DFT results

Compound, Symmetry, Case, Theory, Remark, Result, experiment
TiFe2Cd, P4/mmm, -, r2SCAN+rVV10, doubtful, net magnetization 0.9 Bohr magnetons per atom, -
FeSbSe, #14, -1.2% biaxial strain parallel to (001), r²SCAN, -, theoretical band-gap energy 0.7 eV, -
ordered Hg0.2Mg0.8S0.2Se0.8, #160, -, PET-MAD-S 1.6 (machine-learned potential), -, bulk modulus B_0 49 GPa, -
UAl3, Pm-3m, +2.25% uniaxial strain along [001], PBEsol+SOC, not the ground state, DOS within ~0.2 eV of E_F 1.611 states/eV per atom; maximum local spin moment 1.494 μB; maximum absolute local orbital moment 1.599 μB, -
Ti2Mo2Ru, #139, -, MACE-MPA-0 (machine-learned potential), -, ΔH_f -0.4 eV/atom, -
Ti5Ru6, Immm, +2% biaxial strain in the (100) plane, GGA-PBEsol, -, V/N 15 Å3/atom, -
PtAu15, #187, -, r²SCAN, -, V/N 17 Å3/atom, -
Fe3As, #223, -, SOGGA, -, net magnetization 1.7 Bohr magnetons per atom, -
FeSn4, #124, "under biaxial strain of +1.5% in the (001) plane, other dimensions fixed", GGA-PBEsol, doubtful, DOS within ~0.2 eV of E_F 0.465 states/eV per atom, -
NbSn3S2Se6, #10, "ε_[001] = -0.5%, uniaxial", r2SCAN+rVV10, -, V/N 25 Å3/atom, -
RhZn2Ga, #11, -0.5% biaxial strain parallel to (001), r²SCAN, -, V/N 14 Å3/atom, -
tetragonal Mo5Si3, #140, at 4 GPa, MS-B86bl, -, DOS within ~0.4 eV of E_F 0.620 states/eV per atom, -
ZrTeSe4, #12, -, HSE06+D3, -, cell length a 14.19 Å; length of lattice vector b 3.838 Å; lattice parameter c 6.780 Å; density 5.459 g/cm³; ⟨d_NN⟩ 2.707 Å; cell angle beta (conventional cell) 118.2 deg, -
Mg4Hf4Cu3AgCd4, #215, -, GGA-PBEsol, -, V/N 18 Å3/atom, -
TiSi4C4Sn, #8, -, r²SCAN, -, V/N 14 Å3/atom, -
HgSnGaF6, #143, -, r2SCAN+rVV10, -, DOS within ~0.2 eV of E_F 0.313 states/eV per atom, -
Co2Al2Sn, #164, keeping the Co2Al2Ge lattice, r²SCAN, -, DOS within ~0.2 eV of E_F 0.536 states/eV per atom, -
ordered W0.5Mo0.5O3, #65, -, r²SCAN, -, V/N 15 Å3/atom, -
Y5C, #166, -, GGA-PBEsol, -, DOS within ~0.2 eV of E_F 1.063 states/eV per atom, -
ordered Ba1.5Sr0.5FeO3, #5, -, GGA-PBEsol, -, DOS within ~0.4 eV of E_F 0.416 states/eV per atom; electron spin polarization in an energy window around E_F -71.82 %; maximum local spin moment 2.652 μB, -
InF3, #167, -, LDA, -, V/N 13 Å3/atom, volume 15.19 Å³/atom (diffraction)
Np, #129, -, r²SCAN, -, DOS within ~0.2 eV of E_F 1.836 states/eV per atom, -
CdIrF6, #148, -, optB86b-vdW, -, net magnetization 0.1 Bohr magnetons per atom, -
NiCo6Al, #123, -, LDA, -, V/N 10 Å3/atom, -